Crystal, Space group, Case, Theory, Remark, Result, experimental value
tetragonal Ba3Mg2Bi3, "P-4m2, No. 115", at 3 GPa, PBE, -, calculated bandgap energy 0.0 eV, -
ScAlO3, R3c, -, revPBE, doubtful: it includes the strain energy of another functional's geometry, ΔH_f -3.0 eV atom⁻¹, -
tetragonal AsGa2AlP4, "P-4m2, No. 115", -, PBEsol, -, DOS(E_F) 0.172 states/eV per atom, -
orthorhombic Cd3In, "Immm, No. 71", uniaxial [100] strain of -1.6%, PBE+D3(BJ), -, cell volume per atom 23 Å3/atom, -
monoclinic In2GaSb3, "Cc, No. 9", -1% isotropic strain within the (010) plane, r2SCAN, -, distance from Sb to its farthest first-shell neighbor 2.837 Å; relative change in the (010) interplanar spacing 0.650 %, -
rocksalt MgO, -, +2.4% isotropic strain within the (001) plane, SCAN, -, strain energy E_s 9.869 meV/atom; average in-plane stress (σ_xx + σ_yy)/2 (tensile > 0) 7.117 GPa, -
monoclinic ordered Hf0.5Ti0.5O2, "P21/m, No. 11", +1.2% isotropic strain within the (010) plane, PBE, doubtful, hole effective mass m_h* harmonically averaged over directions 1.874 m_0, -
orthorhombic ordered Nb0.25Ta0.75Si, "Pmm2, No. 25", -, PBEsol, -, mean density of states in a window of roughly ±0.2 eV centred on E_F 0.369 states/eV per atom, -
monoclinic Y2HfSiO7, "Cm, No. 8", -, MACE-MPA-0 (machine-learned potential), without LO-TO splitting, highest phonon wavenumber at q = 0 (without LO–TO splitting) 903 cm^-1, -
cubic Cd2MnWO6, "Fm-3m, No. 225", -, PBE+U, -, "calculated band gap on the k-point mesh, which may exceed the true gap (0 if below 0.1 eV) 0.00 eV", -
tetrataenite (NiFe), -, -, r2SCAN, -, cell volume per atom 11 Å3/atom, volume 11.49 Å³/atom (diffraction)
hexagonal TaMoSe4, "P-6m2, No. 187", uniaxial [11-20] strain of -0.8%, PBEsol, -, calculated bandgap energy 0.0 eV, -
hexagonal Hf3P2S3, "P-62m, No. 189", -, PBE, -, cell volume per atom 20 Å3/atom, -
tetragonal Hf3CN2, "I4/mmm, No. 139", -, LDA, doubtful: it includes the strain energy of another functional's geometry, ΔH_f -2.0 eV atom⁻¹, -
β-Fe2PO5, -, -, PBE, doubtful: it includes the strain energy of another functional's geometry, ΔH_f -1.7 eV atom⁻¹, -
tetragonal ordered InP0.5As0.5, "I-42d, No. 122", +0.8% isotropic strain within the (100) plane, PET-MAD-S 1.6+D3(BJ) (machine-learned potential), -, cell volume per atom 27 Å3/atom, -